Simulation summary

According to DFT-PBEsol, Pd₂CaGe₂ (I4/mmm, no. 139) (remark: without LO-TO splitting) has a maximum zone-center phonon frequency (no LO-TO splitting) of 235 1/cm. At the DFT-PBEsol level, GaScPAs (R3m, no. 160) (remark: without LO-TO splitting) shows a maximum zone-center phonon frequency (no LO-TO splitting) of 333 1/cm. According to DFT-PBEsol, rhombohedral Bi (R3̄m, no. 166) (pressurized to 4 GPa) (remark: without LO-TO splitting) has a maximum zone-center phonon frequency (no LO-TO splitting) of 94 1/cm. Measurements on Bi (rhombohedral, R-3m) at ambient pressure find a highest zone-centre phonon of 90 cm⁻¹ (single crystal, 300 K, Raman scattering). According to DFT-PBEsol, cubic BSb (remark: without LO-TO splitting) has a maximum zone-center phonon frequency (no LO-TO splitting) of 599 1/cm. At the PET-OMat-S (machine-learned potential) level, GaPt₂Sc (Fm3̄m, no. 225) (remark: without LO-TO splitting) shows a maximum zone-center phonon frequency (no LO-TO splitting) of 230 1/cm. At the DFT-PBEsol level, GaBAs₂ (P4̄m2, no. 115) (remark: without LO-TO splitting) shows a maximum zone-center phonon frequency (no LO-TO splitting) of 606 1/cm. According to DFT-PBEsol, rock-salt SnSb (remark: without LO-TO splitting) has a maximum zone-center phonon frequency (no LO-TO splitting) of 87 1/cm. According to PET-OMAD-S (machine-learned potential), cristobalite-type BPO4 (I-4) (remark: without LO-TO splitting) has a maximum zone-center phonon frequency (no LO-TO splitting) of 1090 1/cm. According to DFT-PBEsol, calcite-type ZnCO₃ (pressurized to 2.5 GPa) (remark: without LO-TO splitting) has a maximum zone-center phonon frequency (no LO-TO splitting) of 1418 1/cm. When ZnCO3 (R-3c) at ambient pressure is measured, the highest zone-centre phonon is 1408 cm⁻¹ (powder, Raman). At the DFT-PBEsol level, rock-salt BaS (Fm-3m) (at 1 GPa) (remark: without LO-TO splitting) shows a maximum zone-center phonon frequency (no LO-TO splitting) of 152 1/cm. In the lab, BaS (Fm-3m) at ambient pressure shows a highest zone-centre phonon of 150 cm⁻¹ (infrared reflection TO mode). According to PBE+D3(BJ), B₂NP (Amm2, no. 38) (remark: without LO-TO splitting) has a maximum zone-center phonon frequency (no LO-TO splitting) of 1388 1/cm. At the DFT (LDA) level, TlYS2 (R-3m) (remark: without LO-TO splitting) shows a maximum zone-center phonon frequency (no LO-TO splitting) of 272 1/cm. At the MS2 level, rock-salt RbH (Fm3̄m, no. 225) (remark: without LO-TO splitting) shows a maximum zone-center phonon frequency (no LO-TO splitting) of 437 1/cm. According to DFT-PBEsol, TaSi₂C₃ (I4̄m2, no. 119) (remark: without LO-TO splitting) has a maximum zone-center phonon frequency (no LO-TO splitting) of 792 1/cm. At the spline MEAM (force field) level, hcp Ti ((0001) in-plane biaxial strain of -3.6%) (remark: without LO-TO splitting) shows a maximum zone-center phonon frequency (no LO-TO splitting) of 202 1/cm. At the PET-OMat-S (machine-learned potential) level, TiHfN (Pmn2₁, no. 31) (remark: without LO-TO splitting) shows a maximum zone-center phonon frequency (no LO-TO splitting) of 558 1/cm. At the PET-OMat-S (machine-learned potential) level, NiMoWTi (F4̄3m, no. 216) (remark: without LO-TO splitting) shows a maximum zone-center phonon frequency (no LO-TO splitting) of 248 1/cm. According to DFT-PBEsol, SnAgAuIn (P3m1, no. 156) (remark: without LO-TO splitting) has a maximum zone-center phonon frequency (no LO-TO splitting) of 171 1/cm. According to DFT-PBEsol, YNaS₂ (R3̄m, no. 166) (with the lattice vectors of NaInS₂) (remark: without LO-TO splitting) has a maximum zone-center phonon frequency (no LO-TO splitting) of 295 1/cm. When unstrained YNaS2 (R-3m) is measured, the highest zone-centre phonon is 279 cm⁻¹ (powder, Raman). At the PET-MAD-S 1.6 (machine-learned potential) level, SbPS₄ (I4̄, no. 82) (remark: without LO-TO splitting) shows a maximum zone-center phonon frequency (no LO-TO splitting) of 528 1/cm. According to DFT (r2SCAN), rock-salt ScS (pressurized to 8 GPa) (remark: without LO-TO splitting) has a maximum zone-center phonon frequency (no LO-TO splitting) of 358 1/cm. According to DFT-PBEsol, TiTa₃C₂ (P3m1, no. 156) (remark: without LO-TO splitting) has a maximum zone-center phonon frequency (no LO-TO splitting) of 667 1/cm. According to DFT-PBEsol, α-Li₂O (pressurized to 8 GPa) (remark: without LO-TO splitting) has a maximum zone-center phonon frequency (no LO-TO splitting) of 586 1/cm. As measured, Li2O (antifluorite, Fm-3m) at ambient pressure has a highest zone-centre phonon of 520 cm⁻¹ (powder, Raman spectroscopy). According to DFT (r2SCAN), CuRuTa₂ (I4/mmm, no. 139) (remark: without LO-TO splitting) has a maximum zone-center phonon frequency (no LO-TO splitting) of 223 1/cm.